Crystal; Space group; System; Functional; Remark; Result; measured
CuPS3; P42/mnm; +2.4% [001] uniaxial strain; HSE06; -; theoretical electronic band gap 2.24 eV; unstrained CuPS3 (P42/mnm): band gap 2.2 eV (298 K, UV-vis diffuse reflectance)
BaSr3Ni4Si4; I4mm; under 4 GPa pressure; HSEsol+SOC; -; average volume per atom 19.7 Å³/atom; -
TiRu4Pt; F-43m; lattice fixed to that of TiCo4Pt; SevenNet-l3i5 (machine-learned potential); without LO-TO splitting; highest optical phonon frequency at Γ 417 cm⁻¹; -
Rb4Li2BiSb; Amm2; -; r2SCAN; -; theoretical electronic band gap 0.97 eV; -